DFT results

Ba$_2$TbSbO$_6$ in Fm$\bar{3}$m by DFT (r2SCAN) → volume 15 Å³ per atom [measured: volume = 15.09 Å³/atom (diffraction)]
BiInSe$_2$ in P4/mmm by r2SCAN+rVV10 → volume 27 Å³ per atom
Cs$_2$H(SH) in P4mm by r2SCAN+rVV10 → volume 27 Å³ per atom
Rb$_4$HCl$_2$ in R$\bar{3}$m by r2SCAN+rVV10 → volume 39 Å³ per atom
ScP$_3$O$_8$F$_2$ in P1 by DFT (r2SCAN) → volume 17 Å³ per atom
Sr$_3$Ag$_2$ in R$\bar{3}$ by r2SCAN+rVV10 → volume 35 Å³ per atom [measured: volume = 35.54 Å³/atom (diffraction)]
GaAlV$_2$O$_8$ in Cm by DFT-PBE → volume 11 Å³ per atom
LiNi2Al4 in I41/amd by DFT (r2SCAN) → volume 13 Å³ per atom
CsCdSb in P2$_1$3 by r2SCAN+rVV10 → volume 39 Å³ per atom
NaLiZnSe2 in Amm2, #38 by DFT (r2SCAN) → volume 22 Å³ per atom
Li4(O2)F3 in R-3m by DFT (r2SCAN) → volume 8 Å³ per atom
TmAgS2 in Pmma by r2SCAN+rVV10 → volume 24 Å³ per atom
CdTc$_2$O$_6$S$_2$ in P$\bar{3}$m1 by DFT (r2SCAN) → volume 21 Å³ per atom
LiBeB in Pnma by DFT (r2SCAN) → volume 11 Å³ per atom
Hf2BeSi in Amm2 by DFT (r2SCAN) → volume 16 Å³ per atom
Li$_2$Be$_2$O$_3$ in C2/m by DFT (r2SCAN) → volume 8 Å³ per atom
ThPaN$_2$ in R$\bar{3}$m by DFT (r2SCAN) → volume 16 Å³ per atom
RbSeO$_2$F in Cc by DFT (r2SCAN) → volume 18 Å³ per atom
NbRhP in Pnma by r2SCANh → volume 14 Å³ per atom
Re3SnAs6 in Cmce by r2SCAN+rVV10 → volume 17 Å³ per atom
K$_2$PdBr$_4$ (potassium tetrabromopalladate(II)) in P4/mmm by r2SCAN+rVV10 → volume 33 Å³ per atom [measured: volume = 33.79 Å³/atom (diffraction)]
La$_6$RuPt in P2$_1$/m by DFT (r2SCAN) → volume 32 Å³ per atom
LaPt in Pnma by DFT (r2SCAN) → volume 25 Å³ per atom
Ba$_5$Ac$_2$Nb$_{16}$O$_{40}$ in P2/m, spin-unpolarized by DFT (r2SCAN) → volume 14 Å³ per atom